Computed values

formula; symmetry; system; method; remark; result; measured
TaMnPd6; P4/mmm; -; OFR2; -; cell volume per atom 14.7 Å³/atom; -
AlPS2Se2; P1; -; GW (G0W0@r²SCAN); -; computed E_gap 2.95 eV; -
Nb2WSe6; C2/m; -; rev-vdW-DF2; doubtful; density of states within about 0.2 eV of the Fermi energy 0.317 states/eV per atom; -
Ge2NiPd; P2_1/m; -1.2% uniaxial strain along [001]; DFT-r2SCAN; -; "a-axis lattice constant 5.560 angstrom; cell parameter along the b axis 3.536 angstrom; cell length c 5.978 angstrom; density 8.771 g/cc; mean NN distance 2.390 angstrom; minimum first-shell distance around Pd 2.496 angstrom"; -
O4TiZr; C2/m; +3% uniaxial strain along [001], other dimensions held; DFT-HSE06; -; "strong-absorption onset (α = 10 μm⁻¹) 4.974 eV; reflectance at 589 nm 12.83 %; n(589 nm) 2.116; k (589 nm) 0.000; n(193 nm) 2.084; k (193 nm) 1.185"; O4TiZr (Pbcn): refractive index 2.2 (film, at 500 nm)
BaGe3O4; P-62c; +2.4% biaxial strain in the (10-10) plane; GW (G0W0@HSE06); -; computed E_gap 3.83 eV; -
MoSe2; P-6m2; at 0.5 GPa; mTASK; -; "strong-absorption onset (α = 10 μm⁻¹) 1.909 eV; reflectance at 589 nm 35.65 %; n(589 nm) 3.858; k (589 nm) 0.617; n(193 nm) 1.776; k (193 nm) 2.231"; MoSe2 (2H, P63/mmc) at ambient pressure: refractive index 3.26 (at 400 nm, Kramers-Kronig reflectivity)
Ga6P2AsSb3; P3m1; +2% biaxial strain in the (0001) plane; MS-B86bl; -; "E(ε) − E(0) 9.542 meV atom⁻¹; avg. in-plane stress (+ = tension) 2.832 GPa"; -
Ge2InLa6; P-62m; -; vdW-DF3-opt1; doubtful: it includes the strain energy of another functional's geometry; enthalpy of formation -0.55 eV atom⁻¹; -
MoNb2V3; R-3m; -; DFT-r2SCAN; -; computed E_gap 0.00 eV; -
Sc2CrCo9; P4/mmm; -; DFT-PBEsol; doubtful; "density 8.062 g/cc; mean NN distance 2.466 angstrom; a-axis lattice constant 3.584 angstrom; cell length c 10.78 angstrom; mean distance d_avg of the 12 nearest atoms from the Co site 2.538 angstrom"; -
AsCdGe2P3Sn; P1; -; WC; -; density of states within about 0.2 eV of the Fermi energy 0.126 states/eV per atom; -
TlNiScF6; P312; -; SCAN+rVV10; -; largest single-site spin moment (m_max) 1.760 μB; -
β-BW; -; -; PET-OMAD-S (machine-learned potential); -; cell volume per atom 10.3 Å³/atom; BW (I41/amd): volume 10.27 Å³/atom (diffraction)
BaCa3S4; P4/mmm; -; DFT-r2SCAN; without LO-TO splitting; highest Γ-point phonon frequency 295 cm^-1; -
Ag2Si2U; I4/mmm; -; DFT-r2SCAN; -; cell volume per atom 18.7 Å³/atom; -